Calculations on alpha-C$_{3}$Mg$_{2}$ with GGA-PBEsol yield a volume per atom of 12 Å³/atom. Experimentally, CuO (C2/c) has a volume of 10.13 Å³/atom (diffraction). With GGA-PBEsol, we obtain for rhombohedral CuO (R3m) a volume per atom of 11 Å³/atom.